Calculated properties

orthorhombic Hg₂ZnSSe₂ in Cmc2₁; Stillinger-Weber (force field) (remark: without LO-TO splitting); highest zone-center phonon: 430 cm-1
C9H11NO3 in P1; LDA; volume: 8.2 Å³/atom [experiment: volume 9.32 Å³/atom (173 K, diffraction)]
tetragonal SnCd₃Se₄ in I4/mmm, under biaxial strain of -3% in the (001) plane; WC; density of states within about 0.2 eV of the Fermi level: 0.176 states/eV per atom
hexagonal Y₂Co₆Al₃B in P6̄m2, uniaxial ε_[0001] = -3%, ε⊥ = 0; MACE-MPA-0 (machine-learned potential); energy relative to the unstrained cell: 9.335 meV/atom; uniaxial stress, positive in tension: -7.346 GPa